Simulation summary

Within r2SCAN+rVV10, Li$_{2}$MgSe$_{2}$ in P3m1, #156 is found to have a modulus of elasticity in shear of 8 GPa and a Young modulus of 23 GPa.

Within r2SCAN meta-GGA, Zr$_{5}$C$_{4}$Cl$_{2}$ in P$\bar{3}$m1, #164 is found to have a mass per unit volume of 5.53 g/cm³, a decomposition energy ΔE$_{d}$ (compound minus competing phases) of 19 meV per atom, a cohesive energy E$_{c}$ of 6.91 eV atom⁻¹ and a density of states at the Fermi level of 0.49 per eV per atom.

Within r2SCAN+rVV10, CsNaSn$_{2}$Sb$_{2}$ in R3m, #160 is found to have an atomic volume of 36 Å³/atom.

Within r2SCAN meta-GGA, NiIr$_{2}$Zn in I4/mmm, #139 is found to have an atomic volume of 13 Å³/atom.

The (001) surface of CsAgF2 in P4/mmm was studied in r2SCAN meta-GGA (remark: perhaps lowered by a distortion), where its surface energy per unit area equals 0.3 J/m^2.

Within PBEsol, harmonic, β-MnO2 in P42/mnm is found to have a lowest zone-centre optic phonon wavenumber calculated with PBEsol (negative when imaginary) of 125 cm-1, a PBEsol maximum zone-center phonon frequency without the nonanalytic term of 760 cm-1, a lowest phonon frequency at cell-doubling q-points (PBEsol, negative if imaginary) of 142 cm-1, a most negative phonon frequency (PBEsol, 0 if no imaginary modes) of 0 cm-1, a maximum lattice vibrational frequency at the PBEsol level of 760 cm-1 and a ⟨ω$_{ph}$⟩ from PBEsol of 424 cm-1. Experimentally, MnO2 (lambda, delithiated spinel, Fd-3m) has a highest zone-centre phonon of 640 cm⁻¹ (powder, ex situ Raman mapping).

SnSe in R3m, #160 was studied in HSE06 hybrid DFT, where its atomic volume equals 28 Å³/atom. As measured, SnSe (Fm-3m) has a volume of 27.27 Å³/atom (diffraction).

Within r2SCAN+rVV10, Ni$_{2}$RhIr$_{2}$ in Cmcm, #63 is found to have a modulus of elasticity in shear of 153 GPa and a Young modulus of 395 GPa.

Within r2SCAN meta-GGA, a (001) slab of Sr$_{2}$LaO$_{3}$ in Immm, #71 is found to have a surface energy per unit area of 0.5 J/m^2.

Ca2La3Nb3O14 in P1 (wavelength: 193) was studied in HSE06 hybrid DFT, where its 193 nm refractive index calculated with the HSE06 hybrid functional equals 2.31 and its HSE06 birefringence at 193 nm equals 0.218.

ordered HgTe$_{0.8}$Se$_{0.2}$ in R3m, #160 was studied in r2SCAN+rVV10, where its atomic volume equals 34 Å³/atom.

Mn$_{2}$CoB in Pnma, #62 was studied in r2SCAN meta-GGA, where its atomic volume equals 10 Å³/atom.